Calculations on ordered Mg0.4Cd0.6S0.6Te0.4 (#160) (+1.6% uniaxial strain along [11-20]) with r²SCAN yield a lowest optical phonon at the zone centre (negative if imaginary) of 25.06 cm⁻¹.
With GGA-PBEsol, we obtain for chalcopyrite ZnSiP2 (#122) (-2% uniaxial strain along [110]) (remark: doubtful) a static dielectric constant of 12.5. As measured, unstrained ZnSiP2 (I-42d) has a static permittivity of 11.2.
Calculations on CuAl5 (C2/m) with GGA-PBEsol yield a density of states within about 0.4 eV of the Fermi level of 0.391 states/eV per atom and a highest zone-centre vibration of the computed cell of 332.3 cm⁻¹.
With HISS, we obtain for Mg3HfZr2Ni6 (#71) a calculated band gap of 0.00 eV.
Calculations on BaFe2P2 (#139) with PET-OMAD-S (machine-learned potential) yield a volume of 17.3 Å³ per atom. In experiments on BaFe2P2 (I4/mmm), the volume is 18.35 Å³/atom (diffraction).
With PBEsol+D3(BJ), we obtain for stannite Cu2CdSnS4 a lowest optical phonon at the zone centre (negative if imaginary) of 54.72 cm⁻¹.
Calculations on Na2SrPbI6 (R3) with WC yield a volume of 41.0 Å³ per atom.
Calculations on ordered GeTe0.5SSe0.5 (#8) with rVV10 yield a volume of 29.8 Å³ per atom.
With Stillinger-Weber (force field), we obtain for CdHg5Te6 (#156) (-1.6% uniaxial strain along [0001]) a lowest optical phonon at the zone centre (negative if imaginary) of 19.02 cm⁻¹.
With LDA, we obtain for Cs2P2SO5 (#44) (+2% biaxial strain in the (001) plane, other dimensions held) an energy relative to the unstrained cell of 2.543 meV/atom and a mean in-plane stress, positive in tension of 0.906 GPa.
Calculations on SrBi2S6 (#162) (+1% uniaxial strain along [1-100]) with SevenNet-l3i5 (machine-learned potential) yield a lowest optical phonon at the zone centre (negative if imaginary) of 49.92 cm⁻¹.
Calculations on Cu2AuAsSe4 (#121) with MACE-MPA-0 (machine-learned potential) (remark: doubtful: the cell and its end members may not have kept one structure) yield an energy of mixing from Cu3AsSe4 and Au3AsSe4 in the I-42m structure of -0.957 meV/atom.
Calculations on Sc2Al (I4/mmm) with LDA yield a density of states within about 0.2 eV of the Fermi level of 0.929 states/eV per atom and a mean Fermi velocity of 2.546 10⁵ m/s.
With LDA, we obtain for In4NAs2Bi (#156) a density of states within about 0.2 eV of the Fermi level of 0.215 states/eV per atom.
Calculations on TiPdIn (#194) with optB88-vdW yield a formation energy of -0.43 eV per atom.
Calculations on Pb7Sn3 (#12) (+2% biaxial strain in the (001) plane) with HSE (remark: doubtful) yield an energy relative to the unstrained cell of 6.071 meV/atom.
Calculations on Al2PAs (P3m1) (-2.4% biaxial strain in the (0001) plane) with GFN1-xTB (tight binding) yield a lowest optical phonon at the zone centre (negative if imaginary) of 61.99 cm⁻¹.
Calculations on HfNbTa2Ge2 (Cmcm) (at 10 GPa) with r²SCAN yield a lowest optical phonon at the zone centre (negative if imaginary) of -46.37 cm⁻¹.
With GGA-PBEsol, we obtain for CoSbTe (P213) a Poisson's ratio (Hill average) of 0.217, a longitudinal speed of sound in a polycrystal of 4.990 km/s, a transverse speed of sound in a polycrystal of 3.000 km/s and an elastic Debye temperature of 366.4 K.
With LDA, we obtain for Tl2PBi (I-42d) a calculated band gap of 0.00 eV.
Calculations on Y3NiIn2Al3 (#189) with HSE yield a density of states within about 0.2 eV of the Fermi level of 0.244 states/eV per atom.
Calculations on ordered Ag2ZnSiSe1.5S2.5 (#1) with evGW@r²SCAN yield a calculated smallest direct gap of 2.892 eV.
With HSE, we obtain for ordered LiMg0.5Zn0.5Sb (#115) (remark: without LO-TO splitting) a highest zone-center phonon of 350 cm⁻¹.
With rev-vdW-DF2, we obtain for Ca2Sn4SeS5 (Cmmm) a volume of 25.4 Å³ per atom.